Crystal; Symmetry; System; Functional; Remark; Result; lab value
InGaBi2; -; (001) film, about 15 Å thick; r²SCAN; -; WF 4.52 eV; -
K2AgBi; Cmcm; -; GGA-PBE; -; V/N 36.9 Å^3/atom; K2AgBi (C2221): volume = 35.01 Å³/atom (diffraction)
monoclinic Ge7C; C2/m; neutral V_C defect, 32-atom host supercell; GGA-PBEsol; -; "average outward displacement of the defect's nearest neighbors -0.240 Å; largest displacement magnitude among host-lattice atoms 1.681 Å"; -
rhombohedral Hf3SiO8; R-3; -; PBE0; -; computed bandgap 5.47 eV; -
gallium germanium telluride; -; 2D slab; GGA-PBEsol; -; ionization energy 5.02 eV; -
TiGe2O6; C2; -; r²SCAN; -; "mean interatomic distance between titanium and its 4 nearest neighbouring atoms 1.814 Å; mean interatomic distance between germanium and its 4 nearest neighbouring atoms 1.749 Å"; -
Li4Nb3Mn3Te2O16; Cm; neutral O vacancy (site 2 of 12), 28-atom cell; r2SCAN0; "not the ground state; doubtful: the moment doesn't fit the electron count, so bands are partly filled on this k-mesh"; "computed largest gap near EF 1.177 eV; computed energy gap between occupied and unoccupied states 0.000 eV; total magnetic moment per cell 15 Bohr magnetons; maximum local spin moment 4.583 Bohr magnetons"; -
tetragonal ordered In0.75Ga0.25Te; I-42m; Fe_Ga defect, 1-in-4 replacement; r²SCAN; -; "total magnetic moment per cell 5 Bohr magnetons; maximum local spin moment 3.575 Bohr magnetons"; -
Hf2Zr2TiN5; R3m; neutral Hf-on-Ti antisite, 40-atom cell, from the pure elements; GGA-PBEsol; -; defect formation energy -0.06 eV; -
SiSn; Imm2; -; GGA-PBE; -; computed energy gap between occupied and unoccupied states 0.094 eV; -
monoclinic AlGaIn2Se6; Cm; 2D slab, 2 monolayers; HSE06@PBE; -; computed bandgap 1.82 eV; -
orthorhombic CoVSi; Pnma; (100) surface, film thickness 11.8 Å; GGA-PBEsol; -; surface energy 3.48 J m-2; -
TiTaSi2; P-6m2; (11-20) surface, 5.8 Å film; GGA-PBE; -; density of states within about 0.2 eV of the Fermi energy 0.757 states/eV per atom; -
monoclinic ordered Bi2S0.5Se2.5; Pm; 2D slab, number of layers: 1; PBE+D3(BJ); -; energy of cleavage 0.39 J m-2; -
orthorhombic Ta2HfV2C5; Immm; -; r²SCAN; -; computed bandgap 0.00 eV; -
rhombohedral ordered Mg0.5Zn0.5Te; R3m; (11-20) surface, film thickness 4.4 Å; PET-OMat-S (machine-learned potential); -; surface energy 0.22 J m-2; -